Calculations on A15 V₃Sn with PET-OMAD-S (machine-learned potential) yield a mean atomic volume of 14.7 A^3/atom. Experimentally, it has a volume of 15.39 Å³/atom (diffraction).

With DFT-PBEsol, we obtain for C11b TaNi₂ (-1% axial strain in the [110] direction) a mean atomic volume of 12.7 A^3/atom. In experiments on unstrained TaNi2 (I4/mmm), the volume is 13.23 Å³/atom (diffraction).

Calculations on MgZn₂O₃ in I4/mmm (-0.75% axial strain in the [001] direction) with MS2 yield a mean atomic volume of 9.6 A^3/atom.

Calculations on shandite-type Ni₃Sn₂S₂ (+1.2% axial strain in the [0001] direction) with DFT (LDA) yield a mean atomic volume of 15.4 A^3/atom. In experiments on unstrained Ni3Sn2S2 (R-3m), the volume is 16.19 Å³/atom (diffraction).

Calculations on CdZn₂SSe₂ in I4̄m2 with optB88-vdW yield a mean atomic volume of 23.7 A^3/atom.

With DFT-PBEsol, we obtain for fluorite-type niobium dihydride in Fm3̄m (+1.2% axial strain in the [001] direction) a mean atomic volume of 7.7 A^3/atom. In experiments on unstrained NbH2 (Fm-3m), the volume is 7.92 Å³/atom (diffraction).

Calculations on nickeline (nickel arsenide) in P6₃/mmc (-2% (0001) biaxial strain) with DFT-r2SCAN yield a mean atomic volume of 13.8 A^3/atom. In experiments on unstrained NiAs (P63/mmc), the volume is 14.07 Å³/atom (diffraction).

Calculations on aluminum (Al) in R3̄m with DFT-r2SCAN yield a mean atomic volume of 23.3 A^3/atom. Measurements on Al (Fm-3m) find a volume of 16.41 Å³/atom (diffraction).

With DFT (LDA), we obtain for CdZnTe2 in R3m a mean atomic volume of 29.6 A^3/atom.

Calculations on Cs₂PtC₂ in P3̄m1 with DFT-PBE yield a mean atomic volume of 30.1 A^3/atom. Experiment gives it a volume of 28.71 Å³/atom (diffraction).

Calculations on RhCuAl₄ in I422 with optB88-vdW yield a mean atomic volume of 15.6 A^3/atom.

Calculations on rock-salt SrSe in Fm-3m with PET-OMat-S (machine-learned potential) yield a mean atomic volume of 31.3 A^3/atom. As measured, SrSe (Fm-3m) has a volume of 30.23 Å³/atom (diffraction).